First-principles data

LaMnHfTiO6 [P2/c, #13]; r²SCAN; volume per atom 12.2 Å3/atom
TlNdSe2 [R-3m, #166]; HSE06+D3; volume per atom 29.3 Å3/atom
GaSiTe [R-3m, #166]; r²SCAN+D4; volume per atom 26.9 Å3/atom
Nb4Ru4Si7 [I4/mmm, #139]; r²SCAN; volume per atom 14.4 Å3/atom
V3Ni6Al [P21/m]; r²SCAN; volume per atom 11.4 Å3/atom
zirconium [Cmcm, #63]; r²SCAN; volume per atom 23.3 Å3/atom [experiment: Zr (Im-3m): volume = 23.72 Å³/atom (diffraction)]
MnSnO4 [Cmmm, #65]; r²SCAN+U; volume per atom 10.7 Å3/atom
Cd6(SH)S5Cl [P2_1/m, #11]; HSE06+D3; volume per atom 23.6 Å3/atom
K24Ir8O33 [Amm2]; r²SCAN; volume per atom 17.6 Å3/atom
Nb4O3N [Pm-3n, #223]; r²SCAN; volume per atom 12.5 Å3/atom
NiPd2Ag2Al2 [I4/mmm]; r²SCAN; volume per atom 14.4 Å3/atom
Ac3Pd4H12 [Im-3m]; r²SCAN; volume per atom 12.2 Å3/atom
MgZnO2 [R-3m, #166]; r²SCAN; volume per atom 9.5 Å3/atom
RuPt3 [R-3m, #166]; r²SCAN; volume per atom 14.8 Å3/atom
magnesium orthogermanate [P4_122, #91]; r²SCAN; volume per atom 10.3 Å3/atom [experiment: Mg2GeO4 (Fd-3m): volume = 10.01 Å³/atom (diffraction)]
Ba8Hf3Sb4O24 [Pm-3m, #221]; r²SCAN; volume per atom 14.5 Å3/atom
Na3ErI6 [C2]; r²SCAN+rVV10; volume per atom 37.1 Å3/atom
SnTa2O6 [P-1, #2]; r²SCAN; volume per atom 16.1 Å3/atom [experiment: SnTa2O6 (Cc): volume = 12.85 Å³/atom (diffraction)]
YSi3 [P-6m2]; r²SCAN; volume per atom 20.1 Å3/atom
BaSi2O5 [Pnma]; r²SCAN; volume per atom 15.1 Å3/atom [experiment: volume = 15.05 Å³/atom (diffraction)]
Na2LiBa4AgTe4F4 [P222]; r²SCAN+rVV10; volume per atom 25.7 Å3/atom
Ni3InN [Cmcm, #63]; r²SCAN; volume per atom 12.1 Å3/atom
TiSi2O6 [Cc, #9]; r²SCAN; volume per atom 14.5 Å3/atom
magnesium wolframate [P-43m, #215]; HSE; volume per atom 13.5 Å3/atom [experiment: MgWO4 (P2/c): volume = 10.98 Å³/atom (diffraction)]
TlSiTe2 [P-42_1c, #114]; r²SCAN+rVV10; volume per atom 32.9 Å3/atom
Dy3CdO2(BH4)2Br4F [P3, #143]; r²SCAN+rVV10; volume per atom 14.5 Å3/atom
Ti3CrC4 [Cmmm, #65]; r²SCAN; volume per atom 9.8 Å3/atom
Ta2CSeS [P321]; r²SCAN+rVV10; volume per atom 17.0 Å3/atom
Ca3Cu4Zn4 [I-43m, #217]; r²SCAN; volume per atom 18.9 Å3/atom
GdHg8P15 [P3m1, #156]; r²SCAN+rVV10; volume per atom 22.5 Å3/atom
Ba5Lu2Hf2O11F2 [I4/mmm, #139]; r²SCAN; volume per atom 16.0 Å3/atom
PdCu47Ge6 [P1]; r²SCAN; volume per atom 12.0 Å3/atom